Calculated properties

Sc4ZnC2Bi (11-20) surface in P-6m2, hexagonal, 5.0 Å thin film by HSE06 => workfunction 3.34 eV
intermetallic Ta3Ni4 (100) surface in I4/mmm, tetragonal, 7.8 Å thin film by r2SCAN+rVV10 => workfunction 4.14 eV
intermetallic Ta3Mo2Rh, film with its surfaces parallel to the (010) planes, slab thickness ca. 13 Å, Miller indices {110} in the underlying cubic lattice, Cr substitution at the outermost Mo positions by r2SCAN (remark: doubtful) => workfunction 4.48 eV
intermetallic Zr2Pt2Ga (100) surface in C2/c, monoclinic, 8.8 Å thin film by LDA => workfunction 3.74 eV
Nb2CN in P63/mmc, (11-20) surface, 6.2 Å film by r2SCAN => workfunction 3.69 eV
ScPo in P63/mmc, (11-20) surface, 4.0 Å film by BEEF-vdW => workfunction 3.88 eV
intermetallic MnAu2Sn6 (110) surface in Immm, orthorhombic, 11.1 Å thin film by PBEsol => workfunction 4.33 eV
Ti2NbZn3 in P4/mmm, (110) surface, 6.0 Å film by r2SCAN => workfunction 3.98 eV
BaAg4Sb2 in P42/mnm, (001) surface, 11.2 Å film by vdW-DF2 => workfunction 3.84 eV
hafnium niobium aluminum carbide Hf3NbAl2C2 in P3m1, trigonal, (11-20) face, 8.0 Å thin film by r2SCAN => workfunction 3.19 eV
CmAs, film with its surfaces parallel to the (001) planes, around 12 Å in thickness by PBEsol+U => workfunction 3.85 eV
zirconium titanium nitride Zr2Ti2N3 in C2/m, monoclinic, (001) face, 10.2 Å thin film by r2SCAN+SOC => workfunction 3.56 eV
calcium iridium boride Ca3Ir2B in C2/c, monoclinic, (110) face, 12.2 Å thin film by r2SCAN => workfunction 2.91 eV
vanadium carbide V3C, film with its surfaces parallel to the (100) planes, ~8 Å thick, outermost V replaced by Nb by HSE06 => workfunction 4.55 eV
intermetallic Co5Pt4 (100) surface in I4/mmm, tetragonal, 7.8 Å thin film by PBEsol => workfunction 4.82 eV
intermetallic MgRhIn2 (001) surface in Cmcm, orthorhombic, 4.2 Å thin film by r2SCAN => workfunction 3.70 eV
Ti2GeN (11-20) surface in R-3m, rhombohedral, 7.5 Å thin film by PBEsol => workfunction 3.42 eV
intermetallic Pt2Pd4In (110) surface in C2/m, monoclinic, 10.7 Å thin film by r2SCAN+SOC => workfunction 4.79 eV
intermetallic Mg3PdAu (001) surface in Cmcm, orthorhombic, 9.4 Å thin film by LDA => workfunction 4.35 eV
intermetallic Ni5Al, film with its surfaces parallel to the (010) planes, slab thickness ca. 11 Å, Miller indices {110} in the underlying cubic lattice, Pt substitution at the outermost Ni positions by HSE06 (remark: doubtful) => workfunction 4.84 eV
Ca2CuFeO3S, film with its surfaces parallel to the (100) planes, ~8 Å thick, outermost Fe replaced by Al by optPBE-vdW => workfunction 3.97 eV
intermetallic RhNiCu2 (010) surface in C2/m, monoclinic, 3.8 Å thin film by HSE06 (remark: doubtful) => workfunction 4.28 eV
intermetallic Pt4GaSn (101) surface in P4/mmm, tetragonal, 3.4 Å thin film by PBEsol => workfunction 5.19 eV
intermetallic Sc2Ir3Zn (11-20) surface in P-3m1, trigonal, 13.3 Å thin film by r2SCAN => workfunction 4.39 eV
iron cobalt silicide Fe2Co5Si in Pbam, orthorhombic, (100) face, 7.2 Å thin film by r2SCAN => workfunction 4.29 eV
intermetallic BaCu (11-20) surface in R-3m, rhombohedral, 6.6 Å thin film by rev-vdW-DF2 => workfunction 2.63 eV [experimental value: BaCu (P63/mmc): work function 2.5 eV]
ThSe, (110) film, about 10 Å thick, with La for the outermost Th by v2-sregTM => workfunction 1.86 eV
intermetallic Ta2MoMn (110) surface in P4/mmm, tetragonal, 6.6 Å thin film by PBEsol => workfunction 4.70 eV
intermetallic RhPdNiAl (110) surface in F-43m, cubic, 8.4 Å thin film by PBEsol => workfunction 4.95 eV
barium calcium gold arsenide BaCaAu2As2 in P-3m1, trigonal, (11-20) face, 8.9 Å thin film by MS1 => workfunction 3.24 eV
tungsten molybdenum oxide WMo2O6 in P4_2/mnm, tetragonal, (100) face, 4.9 Å thin film by HSE06 => workfunction 4.82 eV
nickel gold tin antimonide NiAuSnSb, film with its surfaces parallel to the (11-20) planes, ~10 Å thick, indexed on the ordered crystal's axes, outermost Sn replaced by Pb by rev-vdW-DF2 => workfunction 4.46 eV